crystal; space group; system; theory; atomic volume [Å^3/atom]; observed
cubic AlFeMnV; F4̄3m, no. 216; -; PBEsol; 11.5; -
AlB2-type chromium diboride; -; biaxial ε∥ = +3%, (0001) plane; PBEsol; 7.5; unstrained CrB2 (P6/mmm): volume 7.82 Å³/atom (diffraction)